## GdSi (gadolinium monosilicide) in Pnma
BEEF-vdW results
cell length a: 8.044 Å
cell length b: 3.869 Å
c lattice constant: 5.774 Å
observed: a = 7.973, b = 3.858, c = 5.753 Å (diffraction, on the paper's own axes)

## high-temperature Ru₂Ge₃
vdW-DF3-opt2 results
cell length a: 5.749 Å
c lattice constant: 9.309 Å
observed: a = 5.67, c = 9.184 Å (diffraction)

## LiGaO₂ (lithium metagallate) in Pna2₁
PBEsol results
average volume per atom: 10.8 A^3/atom
observed: volume = 10.75 Å³/atom (diffraction)

## Sn₃ZnCs₂Se₈ in P2₁2₁2₁
PBE+D3 results
cell length a: 7.829 Å
cell length b: 12.502 Å
c lattice constant: 18.411 Å
observed: a = 7.815, b = 12.653, c = 18.375 Å (293 K, diffraction, on the paper's own axes)

## rhodochrosite (MnCO3) in R-3c
r2SCAN results
Mn spin magnetic moment ms: 4.27 Bohr magnetons
observed: ordered moment = 5 μB (calcite, for Mn)

## α-cobaltous iodide
vdW-DF3-opt2 results
E_f: -0.02 eV per atom
observed: formation enthalpy = -88.7 kJ/mol (298 K)

## paraelectric antimony sulphoiodide in Pnma
rev-vdW-DF2, Reuss's bound, as under hydrostatic pressure results
bulk modulus B: 19 GPa

## Au₃Ho in Pmmn
AM05 results
average volume per atom: 18.8 A^3/atom
observed: volume = 19.13 Å³/atom (diffraction)

## AlTa₄C₃ in P6₃/mmc
revTPSS results
bulk modulus B: 252 GPa
observed: bulk modulus = 261 GPa (powder, anvil cell compression)

## pyrite FeS2 in Pa-3, on the r2SCAN structure
diffusion Monte Carlo results
cohesive energy per atom: 3.17 eV per atom
observed: cohesive energy = 3.92 eV per atom (pyrite)

## rock salt NaCl
MS2 results
cell length a: 5.587 Å
observed: a = 5.63 Å (X-ray diffraction)

## Th3P4-type Nd₃Te₄
HSEsol results
remark: 4f levels left out
calculated bandgap: 0.00 eV

## bismuthinite (bismuth sulphide)
LDA results
bulk modulus B: 46 GPa
observed: bulk modulus = 36.6 GPa

## orthorhombic GeS in Pnma
HSE06 results
E_f: -0.23 eV per atom
observed: formation enthalpy = -69 kJ/mol (orthorhombic)

## CdGdCsSe₃ in Cmcm
r2SCAN results
remark: in its own antiferromagnetic order
net spin moment: 0.00 μB/atom

## RbFeMo₂O₈ (rubidium iron molybdate) in P-3m1
RPBE results
E_f: -1.84 eV per atom

## hcp rhenium
HSE06 results
average volume per atom: 14.5 A^3/atom
observed: volume = 14.71 Å³/atom (diffraction)

## CsInTe2 in C2/c
PBE results
average volume per atom: 45.7 A^3/atom
observed: volume = 42.56 Å³/atom (293 K, diffraction)

## Heusler AlZrNi₂
vdW-DF3-opt2 results
average volume per atom: 14.1 A^3/atom

## TiOBr in Pmmn
HSEsol results
Ti spin magnetic moment ms: 0.67 Bohr magnetons

## A15 SnV₃
vdW-DF-cx results
V spin magnetic moment ms: 0.00 Bohr magnetons

## stannite-type CZGeSe
r²SCAN+rVV10 results
cohesive energy per atom: 3.52 eV per atom

## titanite-type CaSi₂O₅
rVV10 results
bulk modulus B: 164 GPa
observed: bulk modulus = 178.2 GPa (titanite A2/a, isothermal, A2/a phase stable above about 0.2 GPa, K' fixed at 4, high-pressure X-ray diffraction)

## GdNi in Cmcm
BEEF-vdW results
average volume per atom: 21.2 A^3/atom
observed: volume = 20.62 Å³/atom (diffraction)

## Ag₅IO₆ (pentasilver orthoperiodate) in R-3c
vdW-DF-cx results
calculated bandgap: 0.09 eV
observed: band gap = 1.4 eV (optical)

## spinel cobaltosic oxide
HSE06 results
calculated direct gap Eg^dir: 3.54 eV

## zinc blende gallium monoarsenide
revPBE results
modulus of elasticity in shear (isotropic): 39.4 GPa
isotropic Young's modulus: 96.0 GPa
isotropic transverse contraction ratio: 0.217
C11: 94.2 GPa
C12: 37.8 GPa
C13: 37.8 GPa
observed: shear modulus = 46.6 GPa, Young's modulus = 120 GPa (zincblende), Poisson's ratio = 0.24, C11 = 118.1 GPa (zincblende, single crystal, pure), C12 = 56.6 GPa (298 K)

## Au₂Hf in I4/mmm
PBE0 results
net spin moment: 0.00 μB/atom

## NaSi3BO8 in P-1
r²SCAN, Reuss's bound, as under hydrostatic pressure results
bulk modulus B: 71 GPa
observed: bulk modulus = 68.7 GPa (triclinic feldspar, B ordered in T1o, high-pressure powder X-ray diffraction)

## omega-tungsten diboride
rev-vdW-DF2 results
cell length a: 3.010 Å
c lattice constant: 14.046 Å
observed: a = 2.984, c = 13.886 Å (polycrystal, powder XRD)

## ilmenite FeTiO3 in R-3
LDA results
E_f: -2.46 eV per atom
observed: formation enthalpy = -1233.3 kJ/mol, or -2.5564 eV/atom (ilmenite, 298 K)

## Cs2W3O9(TeO3) in P63
r2SCAN results
C33: 49.9 GPa
C44: 19.0 GPa
C66: 48.5 GPa